First-principles data

formula	space group	case	method	remark	highest zone-center phonon frequency [cm⁻¹]	measured
B3AlP3As	Amm2	-	GFN1-xTB (tight binding)	without LO-TO splitting	701	-
MgMnSe2	Cm	-	PET-OMat-S (machine-learned potential)	not the ground state; without LO-TO splitting	280	-
VMoS2Se2	P3m1	P = 2 GPa	rVV10	without LO-TO splitting	409	-
ZnLuMg	P-62m	fixed MgLaZn cell	DFT (PBEsol)	without LO-TO splitting	236	-
AuCa2As	Fm-3m	-	DFT (r2SCAN)	without LO-TO splitting	193	-
Al3CuNi2	Cmmm	P = 20 GPa	hybrid DFT (HSE06)	without LO-TO splitting	403	-
RbNaMg2Sb2	P4mm	-	SG4	without LO-TO splitting	270	-
Mn2Sr2OTe2F2	I4/mmm	under uniaxial strain of -0.5% in the [110] direction	DFT (PBEsol)	without LO-TO splitting	339	-
beta-bismuth oxide	-	-	DFT (r2SCAN)	without LO-TO splitting	634	-
ordered Ca2NCl0.5I0.5	P-6m2	-3% axial strain along [11-20] at fixed cross-section	DFT (PBEsol)	without LO-TO splitting	505	-
Ti4C3Si	Pmm2	-	hybrid DFT (HSE06)	without LO-TO splitting	630	-
InK3Br4	I4/mmm	biaxial ε_∥ = +1.2%, (001) plane	DFT (PBEsol)	without LO-TO splitting	122	-
ZnBa2O2Br2	C2/m	fixed Sr2ZnO2Br2 cell	DFT (r2SCAN)	without LO-TO splitting	731	-
ordered In0.5Ga0.375Al0.125P	P-4m2	-	DFT (PBEsol)	without LO-TO splitting	430	-
Be2MgSeS2	Cc	under uniaxial strain of -1.2% in the [001] direction	CHGNet 0.3.0+D3(BJ) (machine-learned potential)	without LO-TO splitting	511	-
InAl3Sb4	I-42m	-1% biaxial strain in the (100) plane	DFT (PBEsol)	without LO-TO splitting	325	-
ZnLiCsF6	P312	shear strain of +1.5% between the [11-20] and [1-100] directions	PET-OMat-S (machine-learned potential)	without LO-TO splitting	439	-
ordered Hf0.5Ti0.5SeTe	P2/m	-	rVV10	without LO-TO splitting	231	-
Au2CdGeTe4	I-42m	on the lattice of Au2CdSiTe4	PET-MAD-S 1.6 (machine-learned potential)	without LO-TO splitting	213	-
rock-salt CdS	Fm-3m	-1% biaxial strain in the (110) plane	MACE-MPA-0 (machine-learned potential)	without LO-TO splitting	144	CdS (F-43m): highest zone-centre phonon = 246 cm⁻¹ (film, 4.1 nm, 100 K, in situ resonant Raman)
HgZr2I2Br2	C2/m	-	DFT (PBEsol)	without LO-TO splitting	248	-
MgHg2ZnS4	I-42m	-	PBEsol0+SOC	without LO-TO splitting	343	-
VGeAs	I4mm	-	DFT (PBEsol)	without LO-TO splitting	252	-
Ga3Al2PAs4	R3m	-2.4% uniaxial strain along [11-20], other dimensions held	DFT (PBEsol)	without LO-TO splitting	386	-
Rh2PtCu3	Amm2	+4.5% shear strain between [100] and [010]	DFT (r2SCAN)	without LO-TO splitting	241	-
Ga2AgLiSe4	I-42m	-	DFT (r2SCAN)	without LO-TO splitting	363	-
ZrNi6Al	P4/mmm	at 8 GPa	DFT (PBEsol)	without LO-TO splitting	361	-
Sr2YAgS4	P2/m	on the lattice of Sr2YAgSe4	DFT (r2SCAN)	without LO-TO splitting	250	-
beta-selenium dioxide	-	biaxial ε_∥ = -0.8%, (001) plane	PET-OMat-S+D3(BJ) (machine-learned potential)	without LO-TO splitting	884	-
Sn2InPtBa	Imm2	biaxial ε_∥ = -0.8%, (001) plane	DFT (r2SCAN)	without LO-TO splitting	173	-
iron chromium sulfide	C2/m	P = 3 GPa	DFT (r2SCAN)	without LO-TO splitting	455	FeCr2S4 (cubic spinel, Fd-3m) at ambient pressure: highest zone-centre phonon = 380 cm⁻¹ (single crystal, FIR reflectivity)
L10 manganese aluminum	-	under uniaxial strain of +1% in the [100] direction	DFT-LDA	without LO-TO splitting	364	-